Q: What does PBE give for ZnPtMn2 [No. 99] (remark: not the ground state)?
A: The DOS within ~0.2 eV of EF is 0.608 states/eV per atom, the mean Fermi speed is 3.144 10⁵ m/s, the spin polarisation in the vicinity of the Fermi level is 47.89 % and the maximum site-projected spin moment is 3.174 Bohr magnetons.

Q: What does PBEsol give for bcc Fe ((001) biaxial strain, ε = +3%)?
A: The DOS within ~0.2 eV of EF is 0.964 states/eV per atom, the mean Fermi speed is 3.824 10⁵ m/s, the spin polarisation in the vicinity of the Fermi level is 42.00 % and the maximum site-projected spin moment is 2.229 Bohr magnetons.
Experimentally, unstrained Fe (bcc, Im-3m) has an ordered moment of 2.2 μB (for Fe, 0 K, neutron diffraction).

Task: estimate the PBE result for In2TeS [No. 166].
Answer: enthalpy of formation -0.32 eV atom⁻¹

Task: estimate the PBE result for Ni3CoB2 [No. 5] ((100) biaxial strain, ε∥ = -3.6%, ε⊥ = 0).
Answer: DOS within ~0.4 eV of EF 0.753 states/eV per atom, maximum site-projected spin moment 0.000 Bohr magnetons and average in-plane normal stress (+ tensile, − compressive) -26.18 GPa

Q: What does PBE+D3(BJ) give for rocksalt GaAs [No. 225]?
A: The V/N is 18.8 Å³/atom.
Measurements on GaAs (F-43m) find a volume of 22.59 Å³/atom (diffraction).

Task: estimate the HSE03 result for PbTiSrBaO6 [No. 25].
Answer: theoretical E_gap 2.32 eV

Q: What does PBEsol give for AlIn2NSb2 [No. 119]?
A: The enthalpy of formation is 0.16 eV atom⁻¹.

Q: What does HSE06@PBE give for a 2D form of BiSbTe3?
A: The conduction band minimum below the vacuum level is 4.06 eV.